Computed values

Fe3As(0001) slab (P63/mmc, #194), thickness t = 10.5 Å by r²SCAN+rVV10 → D(E) averaged from about 0.2 eV below to about 0.2 eV above E_F 0.671 states/eV per atom, spin polarization near E_F -45.34 %, highest spin moment of any atom 2.952 μ_B
FeNi5Ga2 (I4/mmm), (100) surface, 3.7 Å film by HSE06 (remark: doubtful: it includes the strain energy of another functional's geometry) → specific surface energy 1.56 J/m^2
PtNiCo3Fe3 (C2/m, #12) by AM05 → D(E) averaged from about 0.4 eV below to about 0.4 eV above E_F 1.074 states/eV per atom, spin polarization near E_F -38.49 %, highest spin moment of any atom 2.619 μ_B
InScGe2O7 (C2, #5), yttrium at the scandium position (Y(Sc)), 1-in-4 replacement by PBEsol → energy of substitution -0.40 eV
TiNb2Mo3 (Amm2), (010) surface, 6.8 Å film by HSE06 → calculated band gap 0.00 eV
ordered Rb0.5K1.5NaAs (P3m1, #156), neutral sodium vacancy (V(Na)) (site 1 of 2), 32-atom supercell by HSE06 → calculated widest DOS gap near the Fermi level E_F 0.303 eV, calculated occupied-unoccupied gap 0.000 eV, net magnetic moment of the simulation cell (spin only) 1 μ_B, highest spin moment of any atom 0.150 μ_B
GaCd2Mg (Cmcm, #63) by vdW-DF3-opt1 → D(E) averaged from about 0.4 eV below to about 0.4 eV above E_F 0.327 states/eV per atom
Nb4CoIr3 (Pm) by PBEsol → formation enthalpy -0.41 eV per atom
SbSI (C2/m, #12) by HSE06+D3(BJ) → calculated widest DOS gap near the Fermi level E_F 1.974 eV, calculated occupied-unoccupied gap 1.974 eV; vs measured: SbSI (phase not stated): band gap 1.8 eV (indirect, microrods)
ordered Sn0.4Ge0.6Se0.2Te0.8 (R3m, #160) by r²SCAN → average electron effective mass 0.25 m₀
PtV7 (Im-3m, #229), aluminum at the platinum position (Al(Pt)), 1-in-4 replacement by PBEsol → D(E) averaged from about 0.4 eV below to about 0.4 eV above E_F 1.196 states/eV per atom
GaZnScO4 (R3m, #160), neutral zinc vacancy (V(Zn)), vs. pure elements, 28 atoms/cell by vdW-DF-C09 (remark: doubtful: it includes the strain energy of another functional's geometry) → E_f 6.45 eV
NiAs-type MgTe (P63/mmc), Be substituting for Mg, 25% Be by PBEsol+SOC → calculated widest DOS gap near the Fermi level E_F 0.756 eV, calculated occupied-unoccupied gap 0.756 eV; vs measured: undoped MgTe (F-43m): band gap 3.67 eV (2 K)
Al9Ag2Cu4 (C2, #5) by mBEEF → D(E) averaged from about 0.4 eV below to about 0.4 eV above E_F 0.303 states/eV per atom
ZnTa2Ti2(100) slab (Fmmm, #69), thickness t = 5.2 Å by r²SCAN+SOC → specific surface energy 2.21 J/m^2
ordered Sn0.0625Ge0.375Si0.5625 (Pm, #6), gallium at the silicon position (Ga(Si)) (site 1 of 9), 1-in-18 replacement by r²SCAN → energy of substitution 0.14 eV